First-principles data

ordered Mg₀.₅Cd₀.₅Te (P-4m2) ((001) plane strained biaxially by +3%) was studied in LDA, where its average volume per atom equals 32.9 Å³ per atom.
Experimentally, Ca1 F6 Ti1 (R-3m) has a volume of 16.99 Å³/atom (diffraction). Ca1 F6 Ti1 (R-3) was studied in r²SCAN, where its average volume per atom equals 17.5 Å³ per atom.